Calculated properties

| Crystal | Space group | Case | Theory | Remark | Result | expt. |
|---|---|---|---|---|---|---|
| Br₂S₂Zr | - | Sb dopant on a S site (site 1 of 2) in a sheet, doped with 25% antimony | DFT-LDA | doubtful | calculated maximum gap around the Fermi energy 0.893 eV | - |
| ordered MgGeP₀.₅As₁.₅ | No. 5 | Sn dopant on a Ge site, 1/8 substitution | HSE | - | calculated maximum gap around the Fermi energy 1.736 eV; calculated HOMO-LUMO gap 1.736 eV | - |
| Ba₂AuP (barium gold phosphide) | No. 160 | Si dopant on a P site, 1/7 substitution | r2SCAN+D3(BJ)-ATM | - | calculated maximum gap around the Fermi energy 0.475 eV; calculated HOMO-LUMO gap 0.475 eV | - |
| Rb2As2SSe3 | P1 | neutral S interstitial, 32-atom cell | HSE | - | calculated maximum gap around the Fermi energy 2.299 eV; calculated HOMO-LUMO gap 2.299 eV | - |
| BaCuK₂N₆O₁₂ | No. 69 | - | HSE | - | calculated maximum gap around the Fermi energy 2.649 eV; calculated HOMO-LUMO gap 2.649 eV; maximum site-projected spin moment 0.665 Bohr magnetons | - |
| Al₄In₁₀Sb₁₃Si | No. 1 | - | HSE | - | calculated maximum gap around the Fermi energy 0.730 eV; calculated HOMO-LUMO gap 0.000 eV | - |
| ordered PbS₀.₅Se₀.₅ | No. 65 | Sn dopant on a Pb site (next to 2 S and 4 Se), doped with 12.5% tin | revPBE0 | - | calculated maximum gap around the Fermi energy 1.176 eV; calculated HOMO-LUMO gap 1.176 eV | undoped PbS0.5Se0.5 (alloy, Fm-3m): band gap 0.33 eV (300 K) |
| MgBiO3 | R-3 | neutral Li interstitial, 70-atom cell | HSE | doubtful: the run may have ended in a false, metastable or unconverged electronic or spin state | calculated maximum gap around the Fermi energy 1.730 eV | - |
| NaLiMnS2 | P1 | - | HSE | - | calculated maximum gap around the Fermi energy 3.529 eV; calculated HOMO-LUMO gap 3.529 eV; maximum site-projected spin moment 4.219 Bohr magnetons | - |
| ordered YSc₁.₅Ga₀.₅N₃ | No. 12 | Zr dopant on a Sc site (site 1 of 2), doped with 8.33% zirconium | r²SCAN | - | calculated maximum gap around the Fermi energy 0.780 eV; calculated HOMO-LUMO gap 0.000 eV | - |
| RbSbTe₂ | No. 166 | neutral F interstitial defect, 28 atoms per supercell | optB88-vdW | - | calculated maximum gap around the Fermi energy 0.713 eV; calculated HOMO-LUMO gap 0.000 eV | - |
| Zn₂SnSe₄ (zinc tin selenide) | No. 121 | In dopant on a Sn site, 1/5 substitution | HSE | - | calculated maximum gap around the Fermi energy 1.997 eV | - |